First-principles data

Within DFT (r2SCAN), orthorhombic Sn1 Sr2 (Pnma) is found to have a net magnetic moment of 0.00 μB per atom.
Within DFT (r2SCAN), orthorhombic ordered Ba<sub>0.5</sub>Sr<sub>0.5</sub>Be<sub>2</sub>P<sub>2</sub> (Cmmm) is found to have a formation energy of -0.84 eV per atom.
HgGeBi2 (I-42d) was studied in r2SCAN+rVV10, where its net magnetic moment equals 0.00 μB per atom.
monoclinic Al2 Fe6 Nb1 Sc3 (Cm) (double counting: fixed, bands: pbesol, kelvin: 600) was studied in PBEsol+DMFT at 600 K with a fixed double counting, where its magnetic ions' share of the states at the poorer edge of the gap by DMFT, taken as 0 if there is no gap or a wide band sets it equals 0.00 %.
In the lab, Cu2O(SO4) (dolerophanite, C2/m) shows a density of 4.171 g/cm³ (298 K, X-ray diffraction). Cu2O(SO4) (P43212) was studied in r2SCAN+U, where its density equals 4.58 g/cm³.
SrNdCrRuO6 (P21) was studied in hybrid DFT (HSE06) (remark: 4f levels left out), where its calculated least direct gap equals 2.02 eV.
tetragonal Ta2 Zn1 Zr1 (P4/mmm) was studied in DFT (r2SCAN), where its formation energy equals -0.04 eV per atom.
SnMoN (Pmc21) was studied in r2SCAN+rVV10, where its net magnetic moment equals 0.00 μB per atom.
Within r2SCAN+rVV10, triclinic As1 Sb1 Se4 (P1) is found to have a volume of 27.2 Å³ per atom.
Sc3S4 (Cmmm) was studied in DFT (r2SCAN), where its formation energy equals -2.21 eV per atom.
Within HSEsol, tetragonal Br1 Cl5 Cs2 Sb1 (I4<sub>1</sub>/amd) is found to have a volume of 32.2 Å³ per atom.
tetragonal Mn4 N3 (P4/mmm) was studied in DFT (r2SCAN), where its largest atomic moment equals 3.40 μB, its magnetisation equals 0.01 T, its size of the spin polarisation at Fermi level equals 1 % and its lead of parallel spins over the best other order equals -226 meV per magnetic atom.
Within DFT (r2SCAN), tetragonal Cr2 In1 Ti1 (P4<sub>2</sub>/mmc) (without spin polarization) is found to have a density of 7.35 g/cm³, a cohesive energy of 3.14 eV/atom and a states at Fermi level of 0.809 per eV per atom.
Experiment gives Bi2O3 (P-421c) a volume of 16.91 Å³/atom (diffraction). Bi2O3 (Cmc21) was studied in DFT (r2SCAN), where its volume equals 19.1 Å³ per atom.
Within DFT (r2SCAN), monoclinic Cu1 Ga3 O6 (Cm) is found to have a net magnetic moment of 0.00 μB per atom.
Within GW (G0W0@r2SCAN), monoclinic K3 O8 P2 Tm1 (P2<sub>1</sub>/m) (remark: 4f levels left out) is found to have a calculated band gap of 8.60 eV.
Within DFT (r2SCAN), monoclinic Bi2 Ge2 Mn1 Ni1 O12 Sr2 (Cc) is found to have a largest atomic moment of 2.47 μB, a magnetisation of 0.25 T and a lead of parallel spins over the best other order of 5 meV per magnetic atom.
Within r2SCAN+U+rVV10, monoclinic Cl8 Mo2 Ni1 (C2/m) is found to have a shear modulus of 12 GPa and a Young's modulus of 31 GPa.
Within DFT (r2SCAN), cubic perovskite potassium magnesium hydride is found to have a density of 1.73 g/cm³, an energy above competing phases of -17 meV/atom and a cohesive energy of 2.27 eV/atom.
orthorhombic Al1 Co1 Ga1 (Cmcm) was studied in DFT (r2SCAN), where its largest atomic moment equals 0.56 μB, its magnetisation equals 0.00 T and its size of the spin polarisation at Fermi level equals 0.00 %.
Within PET-MAD, harmonic, on a structure that the potential relaxed and DFT didn't, In2SbSe5 (Pm) is found to have a lowest optical phonon at Γ (negative if imaginary) by a learned potential of 9 cm⁻¹, a highest phonon at Γ without the LO shift by a learned potential of 268 cm⁻¹, a lowest phonon among the waves that double the cell (negative if imaginary) by a learned potential of -16 cm⁻¹, a most imaginary phonon (negative, or 0 if there is none) by a learned potential of -16 cm⁻¹ and a top of the phonon spectrum by a learned potential of 268 cm⁻¹.
As measured, Al2S3 (P61) has a formation enthalpy of -172.9 kcal/mol (298 K, combustion microbomb calorimetry). Within DFT (r2SCAN), orthorhombic aluminium sulphide (Pbcn) is found to have a formation energy of -1.14 eV per atom.
orthorhombic Mn2 S3 V1 (Immm) was studied in r2SCAN+rVV10, where its largest atomic moment equals 4.24 μB, its magnetisation equals 0.00 T and its lead of parallel spins over the best other order equals -136 meV per magnetic atom.
When Ta2O5 (phase not stated) is measured, the shear modulus is 58 GPa (effective C44 of textured sputtered film, surface acoustic waves) and the Young's modulus is 117 GPa (solid (dense) thin film). B-tantalum(V) oxide was studied in r2SCAN+rVV10, where its shear modulus equals 79 GPa and its Young's modulus equals 199 GPa.
Within DFT (r2SCAN), tetragonal Gd3 Ni2 Pb1 (I4cm) is found to have a density of 9.57 g/cm³, an energy above competing phases of 82 meV/atom, a cohesive energy of 4.44 eV/atom and a states at Fermi level of 0.67 per eV per atom.
the (101) orthorhombic Ni3 Pd11 Sb2 surface (Pmmn) was studied in DFT (r2SCAN), where its work function equals 4.75 eV.
Within r2SCAN+U+rVV10, tetragonal F7 Fe1 Zr1 (P4<sub>2</sub>/n) is found to have a volume of 12.3 Å³ per atom.
monoclinic Bi1 Mo1 Sb1 Se5 (P2<sub>1</sub>/c) was studied in r2SCAN+rVV10, where its calculated band gap equals 0.66 eV.
Within r2SCAN+rVV10, orthorhombic Cu1 F6 Pd2 (Pbca) is found to have a volume of 11.7 Å³ per atom.
VCrGe2 (P21) was studied in DFT (r2SCAN), where its density equals 7.06 g/cm³, its energy above competing phases equals 66 meV/atom, its cohesive energy equals 4.09 eV/atom and its states at Fermi level equals 0.55 per eV per atom.
When Mg2SiO4 (olivine, Pnma) is measured, the formation enthalpy is -2170.4 kJ/mol (298.15 K). rhombohedral magnesium orthosilicate (R-3) was studied in DFT (r2SCAN), where its formation energy equals -3.04 eV per atom.
The (100) surface of SrAu2S2 (I41/amd) was studied in DFT (r2SCAN) (remark: perhaps lowered by a distortion), where its surface energy equals 0.50 J/m².